First-principles data

SnGe<sub>2</sub> (Imm2) by DFT-PBEsol (remark: without LO-TO splitting) → top zone-centre optical mode 262 cm⁻¹
Pd<sub>3</sub>Pt<sub>3</sub>GeSi<sub>2</sub> (P-62m) by DFT-PBEsol (remark: without LO-TO splitting) → top zone-centre optical mode 393 cm⁻¹
TiSiO<sub>4</sub> (I4<sub>1</sub>/a) by DFT-PBEsol (remark: without LO-TO splitting) → top zone-centre optical mode 894 cm⁻¹
CsO (Cmce), +2.25% [010] uniaxial strain, lateral dimensions fixed by GAM (remark: without LO-TO splitting) → top zone-centre optical mode 749 cm⁻¹ [measured: unstrained CsO (Immm): highest zone-centre phonon 742.5 cm⁻¹ (powder, Raman)]